First-principles data

Crystal; Space group; System; observed; Functional; Remark; Highest zone-center phonon frequency [cm⁻¹]
CdSe; -; sheet; -; PET-OMat-S (machine-learned potential); without LO-TO splitting; 157
zinc-blende Si₀.₅Ge₀.₅; -; -; Si0.5Ge0.5 (diamond-type random alloy, Fd-3m): highest zone-centre phonon = 490 cm⁻¹ (film, 300 K, Raman scattering); DFT (PBE); without LO-TO splitting; 395
GaAlSb2; R3m; -; -; CHGNet 0.3.0+D3(BJ) (machine-learned potential); without LO-TO splitting; 280
Ga2S2Te; I41md; +1.2% biaxial strain in the (001) plane; -; DFT (PBEsol); without LO-TO splitting; 373
BaPbZr₂O₆; Fm3̄m; -; -; DFT (r2SCAN); without LO-TO splitting; 820
Re₅As₄; I4/m; -; -; PET-OMAD-S (machine-learned potential); without LO-TO splitting; 283
ordered Mg₀.₅Zn₀.₅S₀.₅Se₀.₅; Pmm2; -; -; DFT (PBE); without LO-TO splitting; 331
ordered HgSe₀.₂Te₀.₈; R3m; -; -; Stillinger-Weber (force field); without LO-TO splitting; 202
PtCu₅; P3̄m1; -; -; MACE-MPA-0 (machine-learned potential); without LO-TO splitting; 239
AlCu; R-3m; -; -; DFT (PBE); without LO-TO splitting; 294
ordered Ge₀.₇₅Si₁.₂₅C; P3m1; -; -; GFN1-xTB (tight binding); without LO-TO splitting; 905
cubic SrF₂; Fm3̄m; -; highest zone-centre phonon = 383 cm⁻¹ (fluorite, 300 K); DFT (PBE); without LO-TO splitting; 271